Simulation summary

| Crystal | Symmetry | System | measured | Functional | Remark | Result |
|---|---|---|---|---|---|---|
| tetragonal CoKF3 | No. 123 | under 6 GPa pressure | CoKF3 (P4/mmm) at ambient pressure: ordered moment 3.33 μB (powder, for Co, neutron diffraction) | HSE03 | - | largest spin moment on one atom 2.762 μB |
| trirutile VTa2O6 | - | FM state | - | r²SCAN0 | - | largest spin moment on one atom 2.512 μB |
| RuNbO4 | Cmmm | +0.8% uniaxial strain along [100] | - | HSEsol | - | largest spin moment on one atom 0.731 μB |
| monoclinic NiZnF5 | No. 14 | - | - | PBE+U | - | largest spin moment on one atom 2.300 μB |
| Y3NiAlS7 | P63 | spins ferromagnetic | - | PBEsol | - | largest spin moment on one atom 1.202 μB |
| orthorhombic NbVHf2O8 | No. 25 | - | - | PBE+U | - | largest spin moment on one atom 1.857 μB |
| CuF2 | - | sheet, on the lattice of AgF2 | - | HSE06 | - | largest spin moment on one atom 0.816 μB |
| triclinic NiRb6Ge2O8 | No. 2 | - | - | PBE+U | - | largest spin moment on one atom 1.740 μB |
| tetragonal Co2PdGeSi2 | No. 99 | under 4 GPa pressure | - | r2SCAN | - | largest spin moment on one atom 0.964 μB |
| rhombohedral Cr2InSbO6 | No. 146 | - | - | PBE+U | - | largest spin moment on one atom 2.960 μB |
| hexagonal CdNiCs6O2 | No. 187 | - | - | PBE | - | largest spin moment on one atom 0.765 μB |
| tetragonal NiNaKF4 | No. 107 | uniaxial strain ∥ [110]: +2% | - | PW91 | - | largest spin moment on one atom 1.690 μB |
| monoclinic Mn3Cd2O8 | No. 12 | using the Zn2Mn3O8 cell parameters | - | WC | - | largest spin moment on one atom 2.672 μB |
| triclinic Pb4Fe7V2O17 | No. 1 | - | - | PBE+U | - | largest spin moment on one atom 4.280 μB |
| monoclinic Ni3LiO2F6 | No. 14 | - | - | PBE+U | - | largest spin moment on one atom 1.910 μB |
| orthorhombic VCsTeO6 | No. 74 | - | - | r2SCAN | - | largest spin moment on one atom 0.000 μB |
| rhombohedral Ti2MnCdO6 | No. 146 | (0001) biaxial strain, ε = -0.75% | - | PBE | - | largest spin moment on one atom 3.993 μB; energy relative to the unstrained cell 1.466 meV/atom; mean in-plane stress, positive in tension -2.588 GPa |
| triphylite (FeLiPO4) | - | (001) biaxial strain, ε = -1% | unstrained FeLiPO4 (olivine, Pnma): ordered moment 3.93 μB (single crystal, for Fe, 10 K, single-crystal neutron diffraction) | LAK | - | largest spin moment on one atom 3.673 μB |
| Sr2FeB2O6 | P21/c | - | - | PBE+U | - | largest spin moment on one atom 3.740 μB |
| TiMoN2 | P3m1 | - | - | HSEsol | - | largest spin moment on one atom 0.405 μB |
| NiAs-type MnSe | P63/mmc | - | - | PBEsol | - | largest spin moment on one atom 4.052 μB |
| cubic CoCs3F6 | No. 225 | - | - | AM05 | not the ground state | largest spin moment on one atom 3.088 μB |
| orthorhombic CoCdF4 | No. 65 | AFM, alternating (110) planes | - | PBEsol | - | largest spin moment on one atom 2.534 μB; energy relative to the ferromagnetic start -3.58 meV per Co atom |
| orthorhombic HfMnO2Br2 | No. 25 | ε = +3.6% along [010], all other strain components zero | - | rev-vdW-DF2 | - | largest spin moment on one atom 4.358 μB; energy relative to the unstrained cell 11.49 meV/atom; uniaxial stress, positive in tension 5.029 GPa |
| orthorhombic VNbCd2O7 | No. 46 | - | - | r2SCAN | - | largest spin moment on one atom 0.000 μB |
| cubic Co3BiF12 | No. 229 | - | - | r2SCAN | - | largest spin moment on one atom 3.230 μB |
| trigonal Fe2SrGe2O8 | No. 147 | - | - | PBE+U | - | largest spin moment on one atom 4.240 μB |
| orthorhombic BiCo2NO6 | No. 63 | - | - | r2SCAN | - | largest spin moment on one atom 2.630 μB |
| triclinic V4Mn3BaO12 | No. 1 | - | - | PBE+U | - | largest spin moment on one atom 4.560 μB |
| spinel CdCr2S4 | Fd-3m | - | ordered moment 3 μB (normal cubic spinel, single crystal, for Cr, 2 K, SQUID magnetometry) | LDA | - | largest spin moment on one atom 2.726 μB |
| Gd2Rh5CoB2 | P4/mbm | - | - | PBE+U | - | largest spin moment on one atom 6.910 μB |
| orthorhombic VZrHf2O8 | No. 25 | - | - | PBE | - | largest spin moment on one atom 1.061 μB |